We ran PBEsol on Mg5S4Se (I-4m2) and found that its volume per atom is 23.2 Å³/atom. When unstrained AuBr (I41/amd) is measured, the volume is 27.85 Å³/atom (diffraction). We ran LDA on I-aurous bromide (+1% (110) biaxial strain) (remark: doubtful: it relaxed to a cell whose proportions differ from the given one's by over 8%) and found that its volume per atom is 24.4 Å³/atom. We ran PBEsol on CePd₂Ga₂ (P4/nmm) (+1.5% (110) biaxial strain) and found that its volume per atom is 18.5 Å³/atom. When HfZr2NbO8 (P-4m2) (-1.5% biaxial strain in the (001) plane) is calculated with PBE, the volume per atom is 11.0 Å³/atom.